Computed values

Formula & Symmetry & System & measured & Functional & Result \\
\hline
IrNiAs$_2$Se$_2$ & P2$_1$ & (0 0 1) slab, no spin & - & r2SCAN meta-GGA & surface energy 0.74 J/m² \\
Y2Sc2C3 & I213 & - & - & HSE06 hybrid DFT & calculated band gap 1.18 eV \\
Ti$_2$Pt$_2$Li$_2$O$_9$ & P-1 & - & - & r2SCAN meta-GGA & magnetic moment 0.00 μB per atom \\
MgAc$_2$SiN$_4$ & I-4 & - & - & r2SCAN+rVV10 & density 7.76 g/cm³; energy above competing phases 236 meV/atom; cohesive energy 5.42 eV/atom \\
Zr$_6$La$_7$SrN$_{14}$ & R-3 & compare: mixture & - & RPBE against the same mixture relaxed again & energy in RPBE above the mixture of its competing phases 44 meV per atom \\
Al$_3$SrGe & P4/mmm & - & - & r2SCAN meta-GGA & volume 21.8 Å³ per atom \\
tetragonal tungsten disilicide & I4/mmm & - & shear modulus = 204 GPa, Young's modulus = 438 GPa (tetragonal) & r2SCAN meta-GGA & shear modulus 208 GPa; Young's modulus 482 GPa \\
Cu$_4$NiK$_2$F$_2$ & P4/nmm & (0 0 1) slab & - & r2SCAN meta-GGA & surface energy 0.07 J/m² \\